First-principles data

DFT-PBEsol predicts that a neutral Cd monovacancy in BeCdSe2 (P-4m2) (32-atom cell, from the pure elements) has a formation enthalpy of 2.58 eV. hybrid DFT (HSE06) gives a (110) film of Fe5O8 (about 10 Å thick) (remark: doubtful) a calculated VBM–CBM gap of 0.80 eV. DFT (r2SCAN) gives As at the N position (site 3 of 5) in Hf3Zr3CN5 (Pmm2) (1 in 10) a density of states within about 0.4 eV of the Fermi energy of 0.283 states/eV per atom. MACE-MPA-0 (machine-learned potential) gives LaIr2SnSb (P4/nmm) a ΔEf of -0.67 eV per atom. DFT (LDA) predicts that ordered Cs0.5Rb0.5HCl2 (I422) (remark: doubtful) has a directionally averaged hole effective mass (harmonic mean) of 1.514 m₀. SCAN+rVV10 predicts that GdAlH6 (R-3m) has a largest on-site spin moment of 6.836 Bohr magnetons. DFT (LDA) gives Cl at the S position (site 3 of 5) in Hf4NbS10 (C2/m) (1 in 30) (remark: doubtful: the cells may differ in a second way, such as a distortion that only some of them made, so their differences needn't come from the stated change) a density of states within about 0.4 eV of the Fermi energy of 0.232 states/eV per atom. PET-MAD-S 1.6 (machine-learned potential) predicts that a freestanding sheet of PtSe4 (P21/c) (1 layer) (remark: doubtful: it includes the strain energy of another functional's geometry) has a ΔEf of -0.21 eV per atom. DFT-PBEsol predicts that a (11-20) slab of BaMoF6 (R-3) (15.9 Å film) has a surface energy of 0.30 J m⁻². HSEsol predicts that a (001) slab of Ca2MgO3 (Immm) (19.5 Å film) has a calculated minimum direct band gap of 3.239 eV. PET-OMat-S (machine-learned potential) predicts that L10 CoPt has an atomic volume of 13.4 A^3/atom. In the lab, it shows a volume of 13.34 Å³/atom (diffraction). DFT (r2SCAN) predicts that Ni at the Zn position (site 3 of 3) in Y2Au3Zn4Al (P-4m2) (1 in 16) has a length of lattice vector c of 11.85 Å, a mean dopant-site bond length (CN = 5) of 2.535 Å and a volumetric strain based on volume per atom of -0.616 %. DFT (r2SCAN) gives cubic Laves phase EuPt2 a density of states within about 0.4 eV of the Fermi energy of 2.349 states/eV per atom, a spin polarization near the Fermi level of 78.35 % and a largest on-site spin moment of 6.497 Bohr magnetons. In experiments on it, the ordered moment is 7 μB (single crystal, for Eu, magnetization). DFT-PBEsol gives the (11-20) surface of In (P63/m) (8.8 Å film) (remark: doubtful) a density of states within about 0.2 eV of the Fermi energy of 0.434 states/eV per atom. hybrid DFT (HSE06) gives A15 V3Pt a calculated VBM–CBM gap of 0.00 eV. Experimentally, it has a band gap of 0 eV (A15, a metal, no gap). DFT (r2SCAN) predicts that Fe substituting for Al in Y3RhIn2Al3 (P31m) (1 in 9) has a density of states within about 0.4 eV of the Fermi energy of 0.446 states/eV per atom, a spin polarization near the Fermi level of -3.74 %, a total magnetization of the cell of 3.294 Bohr magnetons and a largest on-site spin moment of 3.227 Bohr magnetons.